First-principles data

When BaSrHf2O6 (P4/mmm) is calculated with GGA-PBEsol, the atomic volume is 14.0 Å³/atom. When titanium vanadium niobium oxide (TiVNb2O8) (Immm) is calculated with SevenNet-0 (machine-learned potential), the atomic volume is 11.7 Å³/atom. When B3As2N (Cmc21) is calculated with GGA-PBEsol, the atomic volume is 10.5 Å³/atom. We ran PET-OMAD-S (machine-learned potential) on indium aluminum gallium nitride (In3AlGaN5) (Cm) and found that its atomic volume is 13.5 Å³/atom. We ran SevenNet-l3i5 (machine-learned potential) on the Ru-Cu-Al compound RuCuAl2 (P4/mmm) and found that its atomic volume is 13.7 Å³/atom. We ran LAK on zinc-blende InSb and found that its atomic volume is 37.5 Å³/atom. When it is measured, the volume is 33.98 Å³/atom (diffraction). We ran r2SCAN meta-GGA on platinum palladium nickel germanide (PtPdNi2Ge4) (Pm) and found that its atomic volume is 14.8 Å³/atom. When Mo2Pt2SSe4Te3 (Pm) is calculated with rev-vdW-DF2, the atomic volume is 22.6 Å³/atom. When Sn3SiGe4 (P-43m) is calculated with r2SCAN meta-GGA, the atomic volume is 26.7 Å³/atom. We ran GGA-PBE on magnesium zinc oxide (MgZnO2) (P3m1) and found that its atomic volume is 12.3 Å³/atom. When ScGaY2N4 (Pm) is calculated with GGA-PBEsol, the atomic volume is 14.9 Å³/atom. We ran PET-MAD-S 1.6 (machine-learned potential) on PbGeSi (C2) and found that its atomic volume is 27.0 Å³/atom. When the Au-In-Sn compound Au2In3Sn (R3m) is calculated with GGA-PBE, the atomic volume is 25.7 Å³/atom. We ran PBE+D3(BJ) on tin platinum sulfide (SnPtS4) (P2/m) and found that its atomic volume is 20.0 Å³/atom. When the Th-Hg compound ThHg2 (P63/mmc) is calculated with PET-OMat-S (machine-learned potential), the atomic volume is 26.2 Å³/atom. When ThHg2 (P63/mmc) is measured, the volume is 24.96 Å³/atom (diffraction). We ran SevenNet-0+D3(BJ) (machine-learned potential) on Ge2CO2 (I-4m2) and found that its atomic volume is 11.9 Å³/atom. When Ni3Cu3Al2 (R-3m) is calculated with EAM (force field), the atomic volume is 12.8 Å³/atom. We ran DFT-LDA on calcium cadmium fluoride (CaCd3F8) (Pm-3m) and found that its atomic volume is 12.3 Å³/atom. We ran r2SCAN meta-GGA on CuPt-ordered In2AsSb and found that its atomic volume is 31.8 Å³/atom. We ran revPBE on InAlO3 (R3c) and found that its atomic volume is 10.8 Å³/atom. We ran PET-OMAD-S (machine-learned potential) on indium aluminum gallium antimonide (In3Al2GaSb6) (C2) and found that its atomic volume is 31.7 Å³/atom. When the Co-Pt-Al compound Co2PtAl (I4/mmm) is calculated with PET-OMat-S (machine-learned potential), the atomic volume is 12.8 Å³/atom. We ran PET-OMat-S+D3(BJ) (machine-learned potential) on Al3As2Sb (P3m1) and found that its atomic volume is 24.8 Å³/atom. When Hf2CN (P-3m1) is calculated with PET-OMAD-S (machine-learned potential), the atomic volume is 11.9 Å³/atom. We ran SevenNet-0 (machine-learned potential) on hafnium titanium carbide (Hf2TiC3) (Immm) and found that its atomic volume is 11.9 Å³/atom. When zirconium titanium oxide (ZrTiO4) (Pmn21) is calculated with SevenNet-l3i5 (machine-learned potential), the atomic volume is 19.5 Å³/atom. When MoGeSi (I4mm) is calculated with r2SCAN+SOC, the atomic volume is 14.2 Å³/atom. When SiGeO4 (F-43m) is calculated with SevenNet-0 (machine-learned potential), the atomic volume is 19.1 Å³/atom. When Sn4Se7S (P3m1) is calculated with rVV10, the atomic volume is 26.6 Å³/atom. We ran GGA-PBE on Sr2ZnWO6 (P21/c) and found that its atomic volume is 13.0 Å³/atom. Experiment gives it a volume of 12.52 Å³/atom (diffraction). We ran GGA-PBEsol on ZrTaMoWSi8 (P2) and found that its atomic volume is 14.3 Å³/atom. We ran GGA-PBE on lithium gallium selenide (LiGaSe2) (R3m) and found that its atomic volume is 24.2 Å³/atom. In the lab, LiGaSe2 (Pna21) shows a volume of 22.98 Å³/atom (diffraction).